Calculated properties

* SnOS in #198: HSE06@PBE theoretical band gap 0.90 eV
* Pt2Mo-type VNi$_{2}$(100) in #71, 7.5 Å thick film: r2SCAN meta-GGA theoretical band gap 0.00 eV
* LuRuB$_{4}$(010) in #55, 17.1 Å thick film: DFT (PBE) theoretical band gap 0.00 eV
* ordered W$_{0.5}$Mo$_{0.5}$Te$_{2}$ in #8, free-standing 2D crystal, 1L: PBE+D3(BJ) theoretical band gap 1.16 eV
* Cd$_{3}$SSe$_{2}$ in #8: HSE06@PBE theoretical band gap 1.56 eV
* ordered Ga$_{0.75}$Al$_{0.25}$P in #121: HSE06@PBE theoretical band gap 2.26 eV
* Si3Ge2Sn in P3m1, (11-20) surface, 6.0 Å film, hydrogen-capped: HSE06 hybrid DFT theoretical band gap 2.12 eV
* GaInAsBi(11$\bar{2}$0) in #160, 6.7 Å thick film: DFT (PBEsol) theoretical band gap 0.24 eV
* rhombohedral WS$_{2}$, free-standing 2D crystal, 2-layer stack: HSE06 hybrid DFT theoretical band gap 1.98 eV; vs experiment: WS2 (R3m): optical gap = 1.95 eV (film, 1 layer, 295 K, micro-photoluminescence peak)
* ordered Zr$_{0.5}$Ti$_{0.5}$O$_{2}$(100) in #119, 5.8 Å thick film: HSE06 hybrid DFT theoretical band gap 4.22 eV; vs experiment: bulk Zr0.5Ti0.5O2 (alloy, Pbcn): band gap = 3.65 eV (diffuse reflectance at room temperature)
* Mg$_{2}$Si, (110) surface slab, thickness of about 11 Å, with substitution of the outermost Mg by Ca: SCAN theoretical band gap 0.00 eV
* MgCd4STe4 in Cm: DFT-LDA theoretical band gap 0.76 eV
* InSe in #160, free-standing 2D crystal, 1L: PBEsol+D3(BJ) theoretical band gap 1.61 eV; vs experiment: InSe (layered, R3m): band gap = 1.25 eV (few layers, 300 K, photocurrent spectroscopy)
* Na2Pt in P63/mmc, (10-10) surface, 4.2 Å film: DFT (PBE) theoretical band gap 0.00 eV
* TiO$_{2}$ in #122: HSE06 hybrid DFT theoretical band gap 4.87 eV; vs experiment: TiO2 (phase not stated): band gap = 3.1 eV (298 K)
* Au$_{3}$Y$_{3}$Se$_{4}$S$_{2}$ in #146: DFT (PBEsol) theoretical band gap 0.00 eV
* Hf$_{6}$ZrTiO$_{16}$ in #38: HSE06 hybrid DFT theoretical band gap 5.06 eV
* Mg$_{4}$S$_{2}$TeSe in #6: HSE06 hybrid DFT theoretical band gap 2.68 eV
* In$_{2}$Ga$_{2}$P$_{3}$Bi(010) in #8, 8.2 Å thick film: DFT-LDA theoretical band gap 0.94 eV
* Hf$_{2}$ZrSe$_{6}$ in #12, free-standing 2D crystal, 2-layer stack: PBE0@PBE theoretical band gap 1.81 eV
* W6Mo in R-3, (11-20) surface, 11.9 Å film: PW91 theoretical band gap 0.00 eV
* zinc-blende CdO(110), 7.2 Å thick film: HSE06+D3(BJ) theoretical band gap 1.74 eV; vs experiment: bulk CdO (phase not stated): band gap = 0.84 eV (100 K, indirect, thermoreflectance)
* C in Fd-3m, (110) surface, 3.8 Å film, hydrogen-capped: SCC-DFTB+LJ (tight binding) theoretical band gap 8.56 eV; vs experiment: bulk C (diamond, Fd-3m): band gap = 5.5 eV
* PbSb2O6-type CaSb$_{2}$O$_{6}$(11$\bar{2}$0) in #162, 5.3 Å thick film: HSE06@PBE theoretical band gap 3.60 eV; vs experiment: bulk CaSb2O6 (layered structure, P-31m): band gap = 3.6 eV
* GaAl3O6 in Cm: PBE0@PBE theoretical band gap 6.09 eV; vs experiment: GaAl3O6 (alloy, R-3c): band gap = 7.88 eV (film, XPS energy-loss onset)
* cubic perovskite SrTiO$_{3}$: SCAN theoretical band gap 2.27 eV; vs experiment: band gap = 3.25 eV (perovskite, indirect)
* α-cristobalite GeO$_{2}$(100) in #92, 5.0 Å thick film: PBEsol+D3(BJ) theoretical band gap 3.59 eV; vs experiment: bulk GeO2 (rutile, P42/mnm): optical gap = 5.35 eV (direct-allowed transition)
* Mg3Zn2HgO6 in C2, (100) surface, 9.8 Å film: PBE+U+D3(BJ) theoretical band gap 1.45 eV
* PtSSe, sheet: DFT (PBEsol) theoretical band gap 1.50 eV
* WSiGe(010) in #65, 11.9 Å thick film: DFT-LDA theoretical band gap 0.00 eV
* 2H-NbS$_{2}$, free-standing 2D crystal, 3-layer stack: optB88-vdW theoretical band gap 0.00 eV; vs experiment: bulk NbS2 (P63/mmc): band gap = 0 eV (a metal, no gap)
* Mg$_{2}$Zn$_{2}$SiGeS$_{8}$ in #12: DFT-LDA theoretical band gap 0.00 eV